Cs$_{2}$TeAt$_{4}$I$_{2}$ in I4/mmm, tetragonal by the RPA on the volume (on PBEsol's orbitals) → volume in the random-phase approximation 46.21 Å³/atom
CeCs$_{2}$I$_{6}$ in Fm$\bar{3}$m, cubic by the RPA on the volume (on PBEsol's orbitals) → volume in the random-phase approximation 44.69 Å³/atom
Na$_{3}$PO$_{4}$ in P$\bar{4}$2$_{1}$c, tetragonal by the RPA on the volume (on PBEsol's orbitals) → volume in the random-phase approximation 12.11 Å³/atom
AlNaSi$_{2}$O$_{6}$ jadeite by the RPA on the volume (on PBEsol's orbitals) → volume in the random-phase approximation 10.17 Å³/atom; vs experiment: volume = 10.02 Å³/atom (55 K, diffraction)
Nb$_{2}$LaNaO$_{7}$ in I$\bar{4}$m2, tetragonal by the RPA on the volume (on PBEsol's orbitals) → volume in the random-phase approximation 14.69 Å³/atom
CeCs$_{2}$Cl$_{6}$ in P$\bar{3}$m1, trigonal by the RPA on the volume (on PBEsol's orbitals) → volume in the random-phase approximation 31.65 Å³/atom; vs experiment: volume = 32.48 Å³/atom (diffraction)
BaRaTe$_{4}$ in I422, tetragonal by the RPA on the volume (on PBEsol's orbitals) → volume in the random-phase approximation 39.79 Å³/atom
CsLiMgI4 in I222, orthorhombic by the RPA on the volume (on PBEsol's orbitals) → volume in the random-phase approximation 43.76 Å³/atom